Compound, Symmetry, System, Theory, Result, measured
InAl2P2As, P3m1, "S substituting for P (next to 4 Al), 1 in 8", PBEsol, lattice constant a 4.016 Å; lattice constant c 9.763 Å; mean distance from the doped site to its 4 nearest neighbours 2.461 Å; change in volume per atom -0.390 %, -
NbP, I41md, -, PBE, lattice constant a 3.342 Å; lattice constant c 11.45 Å; density 6.439 g/cm³; mean distance to the nearest neighbour 2.542 Å; shortest distance between two atoms 2.542 Å, "a = 3.325, c = 11.38 Å (NbP type, room-temperature phase), density = 6.5 g/cm³ (tetragonal, 298 K)"
CoNi3Si8, "Cmmm, #65", -, PBEsol, lattice constant a 7.577 Å; lattice constant b 10.67 Å; lattice constant c 3.794 Å, -
Mo3ReTe8, "Pmm2, #25", "substitutional Sb on the Te site (site 4 of 4), x_Sb = 12.5%", r²SCAN+rVV10, lattice constant a 3.585 Å; lattice constant b 13.64 Å; lattice constant c 6.114 Å; mean distance from the doped site to its 3 nearest neighbours 2.736 Å; change in volume per atom -2.702 %, -
In3GaTe2Se2, P3m1, "Cl substituting for Se (next to 3 Ga), 1 in 8", PBE+D3(BJ), lattice constant a 4.143 Å; lattice constant c 16.90 Å; mean distance from the doped site to its 3 nearest neighbours 2.694 Å; change in volume per atom 0.609 %, -
γ-InSe, R3m, "Ga substituting for In (site 2 of 2), 1 in 14", PBE+D3(BJ), lattice constant a 4.002 Å; lattice constant c 24.92 Å; mean distance from the doped site to its 4 nearest neighbours 2.531 Å; change in volume per atom -1.110 %, -
In4TeSeS2, "P3m1, #156", "substitutional Br on the S site (site 2 of 2), 1/8 substitution", PBE+D3(BJ), lattice constant a 4.063 Å; lattice constant c 16.67 Å; mean distance from the doped site to its 3 nearest neighbours 2.844 Å; change in volume per atom 1.453 %, -
Sn4As3, R-3m, "In substituting for Sn (3-fold site), 1 in 16", PBE, lattice constant a 4.136 Å; lattice constant c 36.85 Å; mean distance from the doped site to its 3 nearest neighbours 2.826 Å; change in volume per atom -0.508 %, -
TiVO4, "Cmmm, #65", -, PBEsol, lattice constant a 6.441 Å; lattice constant b 6.502 Å; lattice constant c 2.877 Å, -
Hf3TiO8, I-42m, -, PBEsol, lattice constant a 4.984 Å; lattice constant c 10.29 Å, -
WMoS3Se, "P3m1, #156", "substitutional P on the Se site, 1/4 substitution", PBE+D3(BJ), lattice constant a 3.185 Å; lattice constant c 12.07 Å; mean distance from the doped site to its 3 nearest neighbours 2.407 Å; change in volume per atom -1.450 %, -
Cs, P63/mmc, "Ba substituting for Cs, 1 in 36", PBE, lattice constant a 5.525 Å; mean distance from the doped site to its 12 nearest neighbours 5.339 Å; change in volume per atom -2.090 %, -
Zn6S5Se, "Cm, #8", "substitutional P on the S site (site 1 of 5), 1/10 substitution", PBE, lattice constant a 20.24 Å; lattice constant b 3.872 Å; lattice constant c 6.738 Å; mean distance from the doped site to its 4 nearest neighbours 2.328 Å; change in volume per atom 0.137 %, -
cubic GeTe, "Fm-3m, #225", -, PBEsol, lattice constant a 5.905 Å; density 6.460 g/cm³; mean distance to the nearest neighbour 2.952 Å; shortest distance between two atoms 2.952 Å, "a = 5.996 Å (rock salt), density = 6.19 g/cm³ (β, cubic)"
tiemannite (HgSe), -, -, PBEsol, lattice constant a 6.133 Å, "a = 6.085 Å (zincblende, 293 K)"
MnWO4, "P2/c, #13", "substitutional Nb on the W site, 1/4 substitution", PBEsol, lattice constant a 4.682 Å; lattice constant b 5.680 Å; lattice constant c 4.979 Å; mean distance from the doped site to its 6 nearest neighbours 2.015 Å; change in volume per atom -1.707 %, -